crystal, space group, case, experiment, functional, result
Hf3W3Al2C4, "P-3m1, No. 164", -, -, DFT (PBE), ρ 12.09 g/cm³; average nearest-neighbor distance 2.295 Å; a 3.133 Å; cell parameter along the c axis 19.21 Å; mean distance between the Hf site and its first-shell neighbors 2.251 Å
Ag2O3, Fdd2, +0.8% uniaxial strain along [001], unstrained Ag2O3 (Fdd2): volume = 12.36 Å³/atom (diffraction), DFT (PBE), volume 13.2 Å³/atom
Fe3PtPd2, "P4/mmm, No. 123", -, -, EAM (force field), volume 13.2 Å³/atom
VNb2TaO8, P2/m, -, -, MACE-MPA-0 (machine-learned potential), "modulus of rigidity (Hill average) 62.04 GPa; E_Hill 164.1 GPa; Hill-averaged Poisson ratio 0.323; speed of sound (longitudinal, polycrystalline) 6.175 km s⁻¹; transverse elastic wave velocity in the polycrystal 3.159 km s⁻¹; Debye temperature from elastic constants 458.4 K"
Ca2NF, "P-3m1, No. 164", -, -, DFT (PBE), ΔE_f -1.94 eV per atom
ordered In0.5Ga0.5Se, "R3m, No. 160", -, -, PET-MAD-S 1.6+D3(BJ) (machine-learned potential), lowest q = 0 optical phonon frequency ν_opt (minus sign if imaginary) 45.35 cm^-1
MnGaB3O7, "Cmme, No. 67", -, -, PBE+U, highest spin moment of any atom 4.690 μ_B
LaYH6O6, "P-6, No. 174", -2.4% biaxial strain in the (0001) plane, -, DFT (PBEsol), volume 8.9 Å³/atom
wurtzite GaAs, -, +1.5% biaxial strain in the (0001) plane, unstrained GaAs (F-43m): volume = 22.59 Å³/atom (diffraction), PET-OMAD-S (machine-learned potential), volume 23.3 Å³/atom
LiFe2Tl, "P63/mmc, No. 194", -, -, DFT (PBEsol), volume 14.9 Å³/atom
Ga4N2PAs, I-42m, +2% biaxial strain in the (110) plane, -, DFT (r2SCAN), lattice strain perpendicular to the (110) planes -1.008 %
RbCs4Cl3Br2, "P4/mmm, No. 123", -, -, PET-MAD-S 1.6+D3(BJ) (machine-learned potential), volume 35.4 Å³/atom
Sn2BiTaO6, "Fm-3m, No. 225", -, -, DFT (r2SCAN), directionally averaged hole effective mass (harmonic mean) 0.327 m_0
Bi2RuAlO6, "Fm-3m, No. 225", -, -, DFT (PBEsol), a 7.690 Å; ρ 9.377 g/cm³; average nearest-neighbor distance 2.057 Å; shortest O–X distance (X in the first shell) 1.880 Å; longest O–neighbour distance in the first coordination sphere 1.965 Å
FePtNi2, R-3m, -, -, DFT (PBEsol), density of states within about 0.2 eV of the Fermi energy 1.048 states/eV per atom; average band velocity magnitude at E_F 3.248 10⁵ m/s; spin polarisation near the Fermi level -63.31 %; highest spin moment of any atom 2.666 μ_B
CaFe2S4, I41/amd, at 9 GPa, -, DFT (PBE), volume 15.6 Å³/atom